[DFT-r2SCAN] L12 VPt3, -2% uniaxial strain along [111] (remark: doubtful): net magnetic moment μ = 0.3 μ_B/atom; vs experimental value: unstrained VPt3 (Pm-3m): saturation moment per atom = 0.025 μB (4.2 K, high-field magnetization to 150 kOe)
[DFT-PBEsol] cubic Ga1 Ir1 Ru1 V1 (F-43m), at 4.5 GPa (remark: without LO-TO splitting): highest optical phonon frequency at Γ = 232 cm^-1
[LAK] L12 TaCo3 (Pm-3m), +0.8% biaxial strain in the (111) plane: mean atomic volume = 12 Å3/atom; vs experimental value: unstrained TaCo3 (Pm-3m): volume = 12.36 Å³/atom (diffraction)
[DFT-PBEsol] NiCu2 (P-3m1), +1.5% uniaxial strain along [11-20]: mean atomic volume = 11 Å3/atom
[DFT-HSE06] trigonal As2 Ba2 Sr1 (P-3m1), +1.5% biaxial strain in the (0001) plane, other dimensions held: mean nearest-neighbour (NN) spacing = 3.314 angstrom, shortest As nearest-neighbour distance = 3.264 angstrom, d_max from As to its first coordination shell = 3.602 angstrom
[DFT-HSE06] orthorhombic Hf1 Si6 V1 W1 (Fmm2): calculated band gap = 0.0 eV
[DFT-HSE06] trigonal Be4 Cd2 S3 Se3 (P3m1): Debye temperature ΘD from the average sound velocity = 360.6 K
[DFT-r2SCAN] cubic In1 O1 Sr3 (Pm-3m), on the lattice of Ba3InO: calculated band gap = 0.0 eV
[DFT-r2SCAN] Na2HgSiS3Se (Cm): lowest zone-centre optic mode frequency (negative when imaginary) = 48.05 cm^-1
[PET-MAD-S 1.6 (machine-learned potential)] rhombohedral Ge1 Pb3 S4 (R-3m): lowest zone-centre optic mode frequency (negative when imaginary) = -70.46 cm^-1
[WC] Sr3CaBr8 (I4/mmm), +3% uniaxial strain along [001]: lowest zone-centre optic mode frequency (negative when imaginary) = 30.87 cm^-1
[DFT-HSE06] L12 Fe3Ga, +4.5% shear strain between [001] and [110] (remark: without LO-TO splitting): highest optical phonon frequency at Γ = 300 cm^-1
[DFT-r2SCAN] cubic P3 Sc4 Se1 (Pm-3m): mean atomic volume = 19 Å3/atom
[SevenNet-0 (machine-learned potential)] tetragonal Ca1 S2 Sn1 (P4/mmm), +3% biaxial strain in the (001) plane: strain energy = 12.19 meV per atom, direction-averaged in-plane stress σip (positive for tension) = 2.513 GPa
[DFT-r2SCAN] rhombohedral B2 Ba1 Bi2 O7 (R32): mean atomic volume = 15 Å3/atom
[DFT-PBEsol] cubic Cu3 Ta1 (Pm-3m) (remark: without LO-TO splitting): highest optical phonon frequency at Γ = 179 cm^-1
[rev-vdW-DF2] hexagonal Ir1 La1 Zn1 (P-6m2), +0.8% uniaxial strain along [1-100] (remark: without LO-TO splitting): highest optical phonon frequency at Γ = 205 cm^-1
[PET-OMat-S (machine-learned potential)] Au4Si (I-42m): lowest zone-centre optic mode frequency (negative when imaginary) = 26.87 cm^-1
[PET-OMat-S (machine-learned potential)] SnSi7 (Cm), +0.8% biaxial strain in the (001) plane: lowest zone-centre optic mode frequency (negative when imaginary) = 72.76 cm^-1
[DFT-HSE06] tetragonal K1 O3 Sn1 (P4mm): lowest zone-centre optic mode frequency (negative when imaginary) = 98.68 cm^-1
[DFT-PBEsol] monoclinic magnesium metavanadate (MgV2O6) (C2/m), -3.6% uniaxial strain along [100] (remark: doubtful: a label or description may not fit the structure that was computed): d_max from Mg to its first coordination shell = 2.193 angstrom, average lateral strain = 0.086 %
[DFT-r2SCAN] orthorhombic Ga1 V1 (Cmcm), -1.5% biaxial strain in the (001) plane (remark: without LO-TO splitting): highest optical phonon frequency at Γ = 330 cm^-1
[DFT-r2SCAN] trigonal Mg1 Se4 Te2 Zn5 (P31m): CBM effective mass = 0.15 m₀
[DFT-r2SCAN] tetragonal La2 Sc1 Zn3 (P4/mmm): calculated band gap = 0.0 eV